Simulation summary

MoTiSi2C4 [P3m1], pressure: 4 GPa / TASK / calculated band gap 0.0 eV
CdPb4S3Se2 [I4mm] / HSE06 / calculated band gap 0.8 eV
Cs2Na2Cd2Te3Se [C2] / LDA / calculated band gap 1.1 eV
In4GaAs5 [Imm2] / HISS / calculated band gap 0.8 eV [measured: In0.8Ga0.2As (alloy, zinc blende, F-43m): band gap 0.56 eV (film, 77 K, photoluminescence)]
beta-SrCN2 [R-3m] / HSE06@PBE / calculated band gap 4.4 eV
CuPt-ordered Ga0.5Al0.5As, pressure: 2 GPa / HSE06 / calculated band gap 1.9 eV
ordered Sr0.5Ca0.5O2 [P2/c] / DD-RSH-CAM / calculated band gap 7.7 eV
ZnV5 [Cmmm], fixed V5Au cell / vdW-DF / calculated band gap 0.0 eV
IrPt2Ge [Fmmm] / LDA / calculated band gap 0.0 eV
CuNaC2 [P4/mmm], -0.5% [100] uniaxial strain / rev-vdW-DF2 / calculated band gap 1.0 eV
ZrAuCu4 [F-43m], +0.8% biaxial strain in the (111) plane / r2SCAN+SOC / calculated band gap 0.0 eV
Zn3CdS3Te [P3m1], pressure: 2 GPa / HSE06 / calculated band gap 1.2 eV